1. wurtzite SiC: PBEsol (remark: without LO-TO splitting) top optical phonon 826 cm-1; vs measured: SiC (3-layer polytype, F-43m): highest zone-centre phonon = 795 cm⁻¹ (Raman)
2. ZnBr2 in R-3m, no. 166: LDA volume 23 Å³/atom; vs measured: ZnBr2 (I41/acd): volume = 29.42 Å³/atom (diffraction)
3. PdAgSnSb in P3m1, no. 156: PBEsol energy of formation -0.3 eV/atom
4. CsCl-type IrAl, at 2.5 GPa: PBE mean Fermi velocity 4.454 10⁵ m/s, shear modulus (Hill average) 93.89 GPa, Young's modulus (Hill average) 249.3 GPa, elastic constant C11 316.9 GPa, elastic constant C12 203.4 GPa, elastic constant C44 131.5 GPa